Computed values

[revPBE] cubic sodium tungstate [#227]: static dielectric constant κ = 7.1; vs experiment: static permittivity = 5.7 (ceramic, microwave frequency, cold sintered, optimised sintering and heat treatment)
[vdW-DF2] rock-salt magnesium sulfide [#225]: single-crystal elastic constant C33 = 119 GPa, single-crystal elastic constant C44 = 56.1 GPa, single-crystal elastic constant C66 = 56.1 GPa
[DD-r2SCANH with spin-orbit coupling] hexagonal perovskite Ba5Ta4O15, geometry: r2SCAN: calculated band-gap energy = 5.31 eV; vs experiment: band gap = 3.98 eV (powder, UV-vis diffuse reflectance)
[BEEF-vdW] SrAl2O4 [P21]: volume = 14.3 Å^3/atom; vs experiment: volume = 13.71 Å³/atom (diffraction)
[DFT (PBEsol)] orthorhombic Ga2SnGeS6 [#43]: cell length a = 7.176 Å, lattice parameter b = 44.608 Å, length of lattice vector c = 11.717 Å; vs experiment: a = 7.229, b = 45.366, c = 11.607 Å (298 K, diffraction, on the paper's own axes)
[HSE06+D3] scheelite-type lead tungstate (remark: D3 may have made this false): static dielectric constant κ = 22.1; vs experiment: static permittivity = 21.4 (ceramic, microwave frequency)
[revPBE] orthorhombic chromium(III) oxychloride [#59] (remark: it relaxed far from the starting structure): magnetic moment = 1.00 μB per atom
[PBE+D3] wurtzite ZnO [P63mc]: cell length a = 3.255 Å, length of lattice vector c = 5.255 Å; vs experiment: a = 3.249 Å